Simulation summary

BiTeI (bismuth telluride iodide) (No. 156), based on the r²SCAN-rVV10 crystal structure / G0W0@r2SCAN / calculated smallest direct band-gap energy Eg,dir: 1.89 eV; vs expt.: BiTeI (P-3m1): band gap = 0.38 eV
PbCl2-type thorium(IV) sulfide / BEEF-vdW, with its ensemble's spread / formation energy from the elements: -2.05 eV/atom; vs expt.: formation enthalpy = -626.3 kJ/mol (298 K)
Si2 Th3 (No. 127) / DFT-LDA / lattice parameter along the a axis: 7.701 Å / unit-cell edge length c: 4.095 Å; vs expt.: a = 7.835, c = 4.154 Å (tetragonal)
half-Heusler TiCoSb (F-43m) / rev-vdW-DF2 / total magnetic moment per atom: 0.00 μB/atom
Tl2O (thallous oxide) (No. 166) / vdW-DF-cx / formation energy from the elements: -0.60 eV/atom; vs expt.: formation enthalpy = -178.7 kJ/mol (298 K)
BIBO (BiBO) / vdW-DF2 / cell volume per atom: 12.2 Å^3/atom; vs expt.: volume = 11.13 Å³/atom (diffraction)
wolframite-type manganese(II) tungstate / r2SCAN+D3 (remark: D3 may have made this false) / calculated E_gap: 1.83 eV
MnP-type rhodium monogermanide / DFT-LDA / formation energy from the elements: -0.59 eV/atom; vs expt.: formation enthalpy = -113.8 kJ/mol (direct synthesis calorimetry)
orthorhombic osmium diboride (No. 59) / r²SCAN / formation energy from the elements: -0.23 eV/atom
orthorhombic Ag8SiS6 / AM05 (remark: it relaxed far from the starting structure) / cell volume per atom: 19.2 Å^3/atom; vs expt.: volume = 19.59 Å³/atom (diffraction)
rock-salt NaCl (Fm-3m), on the r2SCAN structure / HSE / calculated E_gap: 6.56 eV; vs expt.: band gap = 8.5 eV (rock-salt, approximate)
D022 vanadium trialuminide (No. 139) / PET-OMat (a learned potential that was trained on PBE), at its own relaxed structure and not DFT's / cell volume per atom: 14.7 Å^3/atom